Simulation summary

Formula & Symmetry & Case & Functional & Remark & Result & expt. \\
\hline
beta-NiH(001) slab & - & film thickness 11.2 Å & DFT (r2SCAN) & doubtful & density of states within about 0.2 eV of the Fermi energy 0.458 states/eV per atom & - \\
Ge5Si2C3 & R3m & (11-20) surface, 5.2 Å film & DFT (PBE) & - & surface formation energy 0.6 J/m2 & - \\
Tl$_{2}$O & - & two-dimensional structure & DFT (r2SCAN) & - & ionization potential 5.0 eV & - \\
Ga2SeS & - & sheet & DFT (PBE) & - & ⟨d$_{NN}$⟩ 2.407 Å; vertical distance between the top and bottom atoms 4.921 Å; lattice constant a 6.458 Å; average distance between Se and its 3 nearest neighbours 2.492 Å; average distance between S and its 3 nearest neighbours 2.380 Å & - \\
TiMo3C2N2 & P-3m1 & (11-20) surface, 4.3 Å film & DFT (LDA) & - & density of states within about 0.2 eV of the Fermi energy 0.654 states/eV per atom & - \\
NiCo2Si6 & Immm & (100) surface, 3.8 Å film & DFT (LDA) & - & density of states within about 0.2 eV of the Fermi energy 0.539 states/eV per atom & - \\
In$_{2}$Sb$_{2}$TeSe$_{5}$ & - & two-dimensional structure & hybrid DFT (HSE06) & - & theoretical VBM–CBM gap 1.1 eV & - \\
ZnBi & Pbca & (001) surface, 12.4 Å film & DFT (PBEsol) & - & ⟨d$_{NN}$⟩ 2.644 Å; slab thickness d between the centres of the outermost atoms 10.38 Å; shortest interatomic distance 2.535 Å & - \\
Hf$_{3}$ZrO$_{8}$ & #115 & neutral Zr-on-Hf antisite defect ($\mathrm{Zr_{Hf}}$) (site 2 of 2), 48-atom cell, chemical potentials of the pure elements & DFT (PBEsol) & doubtful & formation enthalpy 0.3 eV & - \\
Mg4CdHgZn2S8 & Cm & - & PET-MAD-S 1.6 (machine-learned potential) & - & K$_{0}$ 62 GPa & - \\
β-BiI & - & Bi-site Sn ($\mathrm{Sn_{Bi}}$) (5-fold site), sublattice concentration 1/12 & hybrid DFT (HSE06) & - & theoretical largest gap near E$_{F}$ 0.462 eV; theoretical HOMO-LUMO gap 0.126 eV; M$_{tot}$ per cell 1 μ_B; maximum local spin moment 0.262 μ_B & BiI (C2/m): band gap = 0.12 eV (at 316 K, by angle-resolved photoemission, on a single crystal) \\
InGaAl2O6 & R3 & Sn substituting for In, 1 in 4 & DFT (LDA) & doubtful: it includes the strain energy of another functional's geometry & substitutional energy 1.8 eV & - \\
Cd$_{3}$Zn$_{2}$S$_{3}$Se$_{2}$(11$\bar{2}$0) slab & #160 & film thickness 4.0 Å & DFT (PBEsol) & - & surface formation energy 0.3 J/m2 & - \\
TiSnS$_{2}$Se$_{2}$ & #156 & - & hybrid DFT (HSE06) & - & theoretical largest gap near E$_{F}$ 0.874 eV; theoretical HOMO-LUMO gap 0.874 eV & - \\
MgCdTe$_{2}$ & #156 & - & DFT (LDA) & - & lattice constant a 4.528 Å; c-axis lattice parameter 7.394 Å & - \\
CdAl$_{5}$(001) slab & #10 & film thickness 7.2 Å & DFT (LDA) & - & work function φ 4.2 eV & - \\
MnCoFe$_{4}$O$_{8}$ & #216 & - & DFT (r2SCAN) & - & net magnetic moment μ 0.9 μ_B/atom & Co0.5Mn0.5Fe2O4 (Fd-3m): saturation moment per atom = 0.53 μB (nanostructure, 4.2 K, VSM to 12 T) \\
NiCu2 & Fm-3m & (111) surface, 9.3 Å film & SevenNet-l3i5 (machine-learned potential) & - & surface formation energy 1.1 J/m2 & - \\
BN & #187 & two-dimensional structure, 3 ML & r2SCAN+rVV10 & - & electron affinity χ 1.1 eV & BN (cubic, F-43m): electron affinity = -0.3 eV \\
HfTiSi$_{4}$ & #13 & - & DFT (PBE) & - & cell volume per atom 15 A^3/atom & - \\
Ge3Si & R-3m & neutral Si vacancy, 72-atom cell, Si-rich & RPBE & doubtful: it includes the strain energy of another functional's geometry & formation enthalpy 2.0 eV & - \\
NbVC & #156 & - & DFT (r2SCAN) & - & density of states within about 0.2 eV of the Fermi energy 0.404 states/eV per atom; mean Fermi speed 2.697 10⁵ m/s & - \\
delafossite PdCoO2 & R-3m & (11-20) surface, 7.0 Å film & DFT (PBEsol) & - & ⟨d$_{NN}$⟩ 1.879 Å; slab thickness d between the centres of the outermost atoms 5.588 Å; shortest interatomic distance 1.826 Å & - \\
V$_{3}$BiSb & #166 & - & DFT (LDA) & - & cell volume per atom 17 A^3/atom & - \\